Task: estimate the DFT (PBEsol) result for Ru$_2$Nb$_2$C$_3$ (C2/m, #12) (lattice fixed to that of Cr$_2$Nb$_2$C$_3$).
Answer: calculated band gap 0.00 eV

Q: What does DFT (PBEsol) give for Rb$_3$ClBr$_2$ (P-3m1, #164) (remark: without LO-TO splitting)?
A: The highest zone-center phonon frequency is 134 cm⁻¹.

Task: estimate the DFT (PBEsol) result for Fe5PdNi6 (Immm).
Answer: density 9.171 g/cm³, mean distance to the nearest neighbour 2.457 Å, lattice constant a 3.526 Å, lattice constant b 7.120 Å, lattice constant c 10.64 Å and mean distance from the Pd site to its 12 nearest neighbours 2.545 Å

Task: estimate the GLLB-SC result for carbon dioxide phase III (+2.4% uniaxial strain parallel to [100]).
Answer: mean electron effective mass 0.76 electron masses

Q: What does optB88-vdW give for IrSn (R-3m) (remark: doubtful: it includes the strain energy of another functional's geometry)?
A: The energy relative to the P63/mmc structure is 336.6 meV/atom.

Task: estimate the DFT (r2SCAN) result for VTi$_2$Si$_3$C$_6$ (P3m1, #156) (under 4 GPa pressure).
Answer: lattice constant a 3.146 Å, lattice constant c 15.74 Å, density 3.730 g/cm³, mean distance to the nearest neighbour 1.910 Å, shortest distance from Si to its first shell of neighbours 1.873 Å and longest distance from Si to its first shell of neighbours 1.909 Å

Task: estimate the HSE03 result for Ta6PdPt (Pm-3) (+1.6% uniaxial strain along [111]).
Answer: density of states within about 0.2 eV of the Fermi level 0.834 states/eV per atom

Q: What does vdW-DF-cx give for K2NiF4-type calcium orthogermanate?
A: The volume is 11.9 Å³ per atom.
As measured, Ca2GeO4 (Pnma) has a volume of 14.46 Å³/atom (295 K, diffraction).

Task: estimate the r2SCAN+rVV10 result for Ta$_4$Pt$_5$Pd (P4/mmm, #123).
Answer: density of states within about 0.2 eV of the Fermi level 0.577 states/eV per atom

Q: What does DFT (r2SCAN) give for ScAg$_2$O$_4$ (I4$_1$/a, #88) (+1.5% uniaxial strain parallel to [001]) (remark: doubtful: the average over energy may be far from the value at the Fermi level itself, and can even change the other way)?
A: The density of states within about 0.4 eV of the Fermi level is 0.510 states/eV per atom.

Q: What does hybrid DFT (HSE06) give for Ta2NiPt (Pmm2) (at 2 GPa)?
A: The calculated band gap is 0.00 eV.

Q: What does HISS give for Fe$_7$Ni$_2$ (P-3m1, #164) (+2.4% biaxial strain parallel to (0001)) (remark: doubtful: the cells may be in different spin or electronic states, so their differences needn't come from the stated change)?
A: The net magnetic moment is 2.46 μB per atom.

Task: estimate the TASK result for Mg2Hg3Te5 (I-4m2).
Answer: hole mass (harmonic mean over directions) 0.251 m_e

Q: What does DFT (r2SCAN) give for SrAuSn2 (Cmcm) (+2% uniaxial strain along [100])?
A: The lattice constant a is 4.803 Å, the lattice constant b is 20.23 Å, the lattice constant c is 4.604 Å, the density is 7.753 g/cm³, the mean distance to the nearest neighbour is 2.934 Å and the shortest distance from Au to its first shell of neighbours is 2.675 Å.

Q: What does CAM-B3LYP give for Mg$_4$STe$_3$ (P3m1, #156)?
A: The calculated smallest direct gap is 5.358 eV.

Task: estimate the DFT (PBEsol) result for NbAgSi$_2$ (P4/nmm, #129).
Answer: volume 15.3 Å³ per atom

Q: What does r2SCAN+SOC give for Mg$_2$PtPd$_3$ (Cmmm, #65)?
A: The calculated band gap is 0.00 eV.

Q: What does DFT (r2SCAN) give for hexagonal lanthanum oxysulfide (+4.5% biaxial strain parallel to (0001))?
A: The volume is 20.8 Å³ per atom.
Experimentally, unstrained La2O2S (P-3m1) has a volume of 19.70 Å³/atom (diffraction).

Q: What does hybrid DFT (HSE06) give for GdO$_2$ (C2/m, #12)?
A: The calculated band gap is 5.24 eV.

Task: estimate the hybrid DFT (HSE06) result for SrSiOSe$_2$ (P2$_1$2$_1$2$_1$, #19).
Answer: formation energy -1.95 eV per atom

Task: estimate the r2SCAN+rVV10 result for TiNiAl$_6$ (C2, #5) (-0.8% uniaxial strain parallel to [100]).
Answer: calculated band gap 0.00 eV

Q: What does RPA@r2SCAN give for 1T-niobium diselenide?
A: The formation energy is -0.90 eV per atom.

Task: estimate the GW (G0W0 from HSE06) result for Zn₆Mg₂SeSTe₆ (Cm).
Answer: calculated smallest direct gap 2.673 eV

Task: estimate the DFT (r2SCAN) result for KLi$_2$IrH$_6$ (P-3m1, #164).
Answer: volume 13.5 Å³ per atom